Computed values

Formula, Symmetry, Case, Method, Volume [Å³/atom], experiment
MgGeP2, I-42d, -, r2SCAN-L, 21.9, -
Cu2CdPbSe2Te2, Fmm2, at 2 GPa, DFT-r2SCAN, 27.2, -
BaSr3Pd, Pm-3m, -, DFT-r2SCAN, 46.6, -
Zr3ZnN, Pm-3m, -, DFT-r2SCAN, 17.4, -
Ga3Al3TeSe2S3, P31m, -1% biaxial strain in the (0001) plane, HSE06+D3(BJ), 22.9, -
PtAg3, Pm-3m, -1% uniaxial strain parallel to [001], DFT-HSE06, 16.8, -
WSTe, R3m, (0001) plane strained biaxially by -1.5%, r2SCAN+D3(BJ), 20.9, -
Bi2Se2BrCl, Pm, -, optPBE-vdW, 32.5, -
TaVGa2, Amm2, -, DFT-PBEsol, 15.1, -
RhCu, P4/nmm, -, DFT-r2SCAN, 12.8, -
CsH2I, Pmmn, -, HSE06+D3, 31.8, -
Rb2CdCl2Br2, I4/mmm, -, WC, 33.1, -
CuV2O6, P-1, -, MACE-MPA-0 (machine-learned potential), 13.5, -
AlB4P3As2, R3m, at 6 GPa, DFT-HSE06, 13.4, -
CaPt3ZnAl, P2/m, -, PET-OMat-S (machine-learned potential), 18.0, -
LaYSeP, R3m, -, DFT-r2SCAN, 25.7, -
YLaAl2Si2, P-3m1, -, LAK, 21.9, -
CaF2-type PtAl2, -, -3.6% uniaxial strain parallel to [001], MEAM (force field), 17.7, unstrained PtAl2 (Fm-3m): volume 17.20 Å³/atom (diffraction)
Ag2Cu, P4/nmm, -, HSEsol, 15.1, -
ScPdNi4, F-43m, +3% uniaxial strain along [110], DFT-r2SCAN, 12.7, -
MgCdO2, R3m, -, DFT-r2SCAN, 14.0, -
Hg4S2SeTe, I-4, -, PET-MAD-S 1.6 (machine-learned potential), 29.2, -
Ca4Si2Se7S, Pm, -, vdW-DF, 27.1, -
CsRbTe, P4_2/mmc, -, DFT-r2SCAN, 56.4, -
cubic PbTiO3, Pm-3m, -, DFT-r2SCAN, 12.2, "PbTiO3 (P4mm): volume 12.67 Å³/atom (158 K, diffraction)"
LaPt2Ag2, Fmmm, -, optPBE-vdW, 21.5, -
TiPtCuIn, F-43m, -, OFR2, 15.6, -
In3GaAsSb3, Pm, -, DFT (LDA), 30.6, -
CsCl-type AuMg, -, (001) plane strained biaxially by +2.25%, DFT-PBEsol, 17.5, unstrained AuMg (Pm-3m): volume 17.31 Å³/atom (diffraction)
ZrGeO4, Cmmm, (010) plane strained biaxially by -1.5%, DFT-PBEsol, 10.8, unstrained ZrGeO4 (I41/a): volume 10.41 Å³/atom (diffraction)
CaZnPH, R-3m, -, DFT-r2SCAN, 16.6, -
Mg2AuRh, P4/mmm, -, r2SCAN+rVV10, 15.7, -